First-principles data

rhombohedral Pb2 S1 Se1 (R-3m) | G0W0 with spin-orbit coupling | computed bandgap 0.32 eV; vs experimental value: PbS0.5Se0.5 (alloy, Fm-3m): band gap 0.33 eV (300 K)
SrAgSF (P4/nmm) | hybrid DFT (HSE06) | computed bandgap 2.37 eV
monoclinic Bi2 O6 Os1 (C2/c) | DFT (r2SCAN) | computed bandgap 0.00 eV
cubic Al1 Gd3 O1 (Pm-3m) | hybrid DFT (HSE06) | computed bandgap 0.00 eV
HgZn2Te3 (Imm2) | HSE06+D3 | computed bandgap 1.51 eV
monoclinic Ge1 K2 Se4 (P21/c) | r²SCAN+rVV10 | computed bandgap 2.11 eV
Al5As3Se3 (Cm) | hybrid DFT (HSE06) | computed bandgap 2.16 eV
monoclinic F32 Mg1 Ni3 Y8 (C2/m) | r²SCAN+U | computed bandgap 5.23 eV
monoclinic Mo4O11 | hybrid DFT (HSE06) | computed bandgap 0.00 eV
half-Heusler ScNiSb (F-43m) | r²SCAN+rVV10 | computed bandgap 0.35 eV; vs experimental value: band gap 0.38 eV (Arrhenius fit of resistivity)
orthorhombic Mg1 O5 Zr2 (Cmcm) | G0W0 with spin-orbit coupling | computed bandgap 6.89 eV
orthorhombic Mn1 O5 V2 (Cmcm) | hybrid DFT (HSE06) | computed bandgap 1.70 eV
triclinic Ba16 Co15 Fe1 O48 (P1) | r²SCAN+U | computed bandgap 1.28 eV
fcc La (Fm-3m), no spin | DFT (r2SCAN) | computed bandgap 0.00 eV; vs experimental value: La (fcc, Fm-3m): band gap 0 eV (a metal, no gap)
monoclinic C4 O2 S4 (P21/c) | DD-RSH-CAM | computed bandgap 4.70 eV
monoclinic As3 Ga5 Te3 (Cm) | DFT (r2SCAN) | computed bandgap 0.52 eV
Zr2ON2 (C2/m) | hybrid DFT (HSE06) | computed bandgap 2.88 eV
rhombohedral Bi8 Te3 (R-3m) | hybrid DFT (HSE06) | computed bandgap 0.00 eV
monoclinic ZnH6C5O4 (P2/c) | hybrid DFT (HSE06) | computed bandgap 6.76 eV
tetragonal Ag1 Cd1 Cu1 Se4 Si1 (I-4) | hybrid DFT (HSE06) | computed bandgap 1.72 eV
tetragonal O5 Sr3 Ti1 (I4/mcm) | r²SCANh | computed bandgap 4.36 eV
rhombohedral LaGaO3 (R-3c) | hybrid DFT (HSE06) | computed bandgap 5.52 eV; vs experimental value: LaGaO3 (orthorhombic perovskite, Pnma): band gap 4.4 eV
SrBi4O8 (P-1) | DD-r²SCANH with spin-orbit coupling | computed bandgap 2.96 eV
orthorhombic Bi1 Li1 O3 (Pccn) | r²SCAN0 | computed bandgap 2.86 eV; vs experimental value: band gap 1.63 eV